DFT results

Calculations on rhombohedral SnSi₃ in R3m with PET-OMAD-S (machine-learned potential) (remark: without LO-TO splitting) yield a top optical phonon of 468 cm⁻¹.
In the lab, ZnO (P63mc) shows a thermal conductivity of 54 W/(m K) (300 K, handbook value). Calculations on cubic zinc oxide (ZnO) in Pm3̄n with GGA-PBEsol yield a lowest optical phonon at the zone centre (negative if imaginary) of 87.47 cm⁻¹, a mean lattice thermal conductivity at 300 K of 16.88 W/(m K) and a mean lattice thermal conductivity at 300 K with a single isotope of each element of 17.64 W/(m K).